| Formula | Space group | System | Method | Remark | Result | experimental value |
|---|---|---|---|---|---|---|
| MgAl2ZrO6 | P4/mmm | - | SCAN | - | hole effective mass (harmonic mean over directions) 1.748 m_0 | - |
| berlinite-type BPO4 | - | +2% equibiaxial strain in (0001) | GGA-PBEsol | - | εzz (z normal to the (0001) plane) -0.771 % | - |
| Al2AsSb | R3m | - | GGA-PBE | - | electron band mass 0.10 m_0 | - |
| trigonal Ge2Sb2Te5 | - | +2% [1-100] uniaxial strain | rev-vdW-DF2 | - | average Poisson strain -0.587 % | - |
| MnFe2Pd4Ni5 | Pmm2 | - | MACE-MPA-0 (machine-learned potential) | without LO-TO splitting | highest-frequency Γ mode without LO–TO splitting 243 cm⁻¹ | - |
| cubic perovskite BaZrO3 | - | +1% equibiaxial strain in (111) | MACE-MPA-0 (machine-learned potential) | - | V/N 15.6 Å³ per atom | unstrained BaZrO3 (Pm-3m): volume = 14.73 Å³/atom (diffraction) |
| SnSi5C6 | Cm | +2.4% equibiaxial strain in (001) | r²SCAN | - | hole effective mass (harmonic mean over directions) 0.572 m_0 | - |
| PtOTe | P3m1 | - | rev-vdW-DF2 | - | V/N 16.5 Å³ per atom | - |